Ir6LiAl5 (Cmmm) by r2SCAN -> formation enthalpy -1.00 eV atom⁻¹
La2PdAgO6 (R-3) by SOGGA -> density of states N(E) averaged over approximately EF ± 0.2 eV 0.736 states/eV per atom
KNaSrCaBr6 (R3) by PBEsol -> formation enthalpy -2.04 eV atom⁻¹
LiLa2FeO6 (R-3), -3% biaxial strain parallel to (11-20), zero out-of-plane strain by PBEsol (remark: not the ground state) -> largest on-site spin moment 2.176 μ_B, strain energy 21.90 meV/atom, mean in-plane normal stress in the tension-positive convention -11.65 GPa
NaAgCdSeS (P3m1), under uniaxial strain of +3% in the [1-100] direction, other dimensions fixed by HSE06 -> calculated smallest valence-to-conduction band gap at the same k-point 0.650 eV
YCrB4 (Cmmm) by PBEsol -> cell volume per atom 9.5 A^3/atom; vs measured: YCrB4 (Pbam): volume = 9.87 Å³/atom (diffraction)
Li2AlGaSe4 (I-4) by PBEsol -> Im(ñ) at 193 nm 1.979
C28H30O2S2 (P-1), pressurized to 2 GPa by HSE06+D3 -> a-axis length 4.712 Å, lattice constant b 7.661 Å, c 14.60 Å, mass density 1.482 g cm⁻³, mean NN distance 1.164 Å, smallest first-neighbour distance of oxygen 1.217 Å; vs measured: C28H30O2S2 (P-1): a = 5.118, b = 7.873, c = 15.815 Å (single crystal, 293 K, single-crystal X-ray diffraction, on the paper's own axes)